1. TaPbPCl in P3m1, no. 156: DFT-LDA (remark: doubtful: it includes the strain energy of another functional's geometry) E_f -0.69 eV atom⁻¹
2. InGaSeTe in Cm, sheet, 1 layer: HSE06@PBE calculated band gap 1.86 eV
3. Nb2CN in Pnnm, no. 58: r²SCAN (remark: doubtful: it includes the strain energy of another functional's geometry) formation energy referenced to the P63/mmc phases of NbN and NbC -9.214 meV per atom
4. B2 rhodium aluminide in Pm-3m, no. 221, (110) slab, 6.4-Å-thick slab: PET-MAD-S 1.6 (machine-learned potential) specific surface energy 2.11 J m-2
5. MgCdZnTe3 in P3m1, (11-20) surface, 6.8 Å film: MACE-MPA-0 (machine-learned potential) specific surface energy 0.22 J m-2
6. BaMn2Sb2 in I4/mmm: GGA-PBEsol (remark: not the ground state) lattice parameter a 4.431 Å, length of lattice vector c 12.55 Å, D_calc 6.617 g/cm³, ⟨dNN⟩ 2.824 Å, shortest interatomic distance 2.638 Å; vs measured: a = 4.418, c = 14.4 Å (powder, Guinier X-ray diffraction)
7. GaAlN2 in R3m, neutral N vacancy (next to 3 Al and 1 Ga), 28-atom cell, from the pure elements: LAK (remark: doubtful: it includes the strain energy of another functional's geometry) formation energy 6.00 eV
8. 3R-ZrCl2 in R3m, sheet, 3 layers: DFT-LDA (remark: doubtful) ionisation energy 4.15 eV
9. Si3As3N in P63/m, (0001) surface, 9.6 Å film: revTPSS (remark: doubtful: it includes the strain energy of another functional's geometry) specific surface energy 0.04 J m-2
10. NaCl-type magnesium selenide: GGA-PBEsol calculated largest gap near EF 1.766 eV, calculated energy of the lowest unoccupied state relative to the highest occupied state 1.766 eV; vs measured: MgSe (zinc blende, F-43m): band gap 4.05 eV (300 K)
11. In3Se2S, two-dimensional (2D) nanosheet: HSE06@PBE calculated band gap 2.56 eV
12. ordered W0.5Mo0.5GeSi in P4mm, no. 99: r²SCAN N(E) within ~0.2 eV of EF 0.106 states/eV per atom
13. gray As in R-3m: GGA-PBEsol calculated band gap 0.00 eV; vs measured: As (amorphous): band gap 1.18 eV (300 K)
14. SnOS in P2_13, no. 198, (001) slab, 8.6-Å-thick slab: HSE06@PBE ionisation energy 6.69 eV
15. ordered In0.5Ga0.5Te in R-3m, no. 166, (11-20) slab, 8.5-Å-thick slab: r²SCAN specific surface energy 0.18 J m-2
16. alpha-germanium telluride in R3m, no. 160, neutral interstitial Ge (Ge_{i}), Te-rich chemical potentials, 32 atoms per supercell, biaxial ε∥ = -1.6% in (0001): PET-OMAD-S (machine-learned potential) formation energy 1.96 eV
17. IrPtO4 in P-42_1m, no. 113, (100) slab, 6.9-Å-thick slab: DFT-LDA N(E) within ~0.2 eV of EF 0.833 states/eV per atom
18. TiMoN2 in P-3m1, no. 164, (10-10) slab, 4.9-Å-thick slab: PET-MAD-S 1.6 (machine-learned potential) specific surface energy 1.95 J m-2
19. In2AlGaS6 in R3: PET-MAD-S 1.6 (machine-learned potential) Hill shear modulus 28.36 GPa, polycrystalline Young's modulus (Hill) 76.51 GPa, max. Γ phonon freq. (computed cell) 369.5 1/cm, formation energy referenced to the R3c phases of InGaS3 and InAlS3 2.991 meV per atom, Poisson's ratio νH in the Hill approximation 0.349, aggregate compressional wave velocity VP 5.303 km s⁻¹
20. Hf2Ti2C3N in R-3m: PET-OMAD-S (machine-learned potential) lowest Γ-point phonon frequency excluding acoustic modes (imaginary reported as negative) 113.0 1/cm
21. ordered Hf0.5Zr0.5O2 in P-4m2, no. 115, neutral O vacancy (V_{O}) (next to 2 Zr), -1% biaxial (001) strain, 24-atom supercell, elemental reference states: MACE-MPA-0 (machine-learned potential) formation energy 5.52 eV
22. cesium magnesium chloride in R-3m, no. 166: PBEsol+D3(BJ) E_f -2.32 eV atom⁻¹
23. ordered Sn0.75Ge0.25O2 in Immm, no. 71, neutral Sn vacancy (V_{Sn}) (site 2 of 2), 24-atom supercell, elemental reference states: GGA-PBE formation energy 11.29 eV
24. zinc-blende HfC in F-43m, (110) surface, 7.1 Å film: GGA-PBE ⟨dNN⟩ 2.118 Å, height difference between the highest and lowest nuclei in the film 5.224 Å, shortest interatomic distance 2.106 Å